DFT results

- KFe2PBr (I4mm), at 2 GPa: DFT (PBE) V/N 19.7 Å³/atom
- NbRu2Ag (Fm-3m): PET-MAD-S 1.6 (machine-learned potential) G_Hill 59.70 GPa, VRH Young's modulus 163.6 GPa, C11 249.3 GPa, C12 190.1 GPa, C44 95.14 GPa, Hill-averaged Poisson ratio 0.370
- HfMoN2 (P-6m2): PET-OMat-S (machine-learned potential) (remark: without LO-TO splitting) maximum zone-center phonon frequency (no LO-TO splitting) 578 1/cm
- Cd2SSe (P-6m2), +1.2% biaxial strain in the (0001) plane: DFT (r2SCAN) unit-cell edge length a 3.980 Å, c-axis length 6.507 Å, density ρ 6.247 g/cm³, average nearest-neighbor distance ⟨dNN⟩ 2.802 Å, shortest bond length from Cd to its first coordination sphere 2.788 Å, maximum first-shell Cd–neighbour separation r_max 3.348 Å
- IrInBi (F-43m): PET-MAD-S 1.6 (machine-learned potential) softest optical mode frequency at q = 0 (negative if unstable) 121.6 1/cm
- Al2PSb (P-4m2): DFT (PBEsol) unit-cell edge length a 4.107 Å, c-axis length 5.824 Å, density ρ 3.494 g/cm³, average nearest-neighbor distance ⟨dNN⟩ 2.473 Å, shortest bond length from P to its first coordination sphere 2.425 Å, maximum first-shell P–neighbour separation r_max 2.425 Å
- rock-salt titanium carbide: DFT (LDA) V/N 9.7 Å³/atom [experimental value: volume 10.13 Å³/atom (diffraction)]
- CuCo2O4 (Fd-3m), +0.8% biaxial strain in the (001) plane: DFT (PBE) (remark: doubtful) DOS near EF (about ±0.4 eV) 0.620 states/eV per atom, spin polarization near the Fermi level -44.53 %
- NaBiHfTiO6 (F-43m): HSE03 theoretical energy band gap 2.31 eV
- Mo3WTe8, sheet: DFT (PBE) DOS near EF (about ±0.2 eV) 0.199 states/eV per atom
- In2AlAs3 (Cc), -1% biaxial strain in the (010) plane: DFT (PBEsol) V/N 25.9 Å³/atom
- Y2InGaO6 (P-6m2), -2% uniaxial strain along [1-100]: DFT (PBEsol) hole effective mass (harmonic mean over directions) 1.188 m₀, strain energy per atom 2.656 meV per atom, uniaxial tensile stress (negative in compression) -3.087 GPa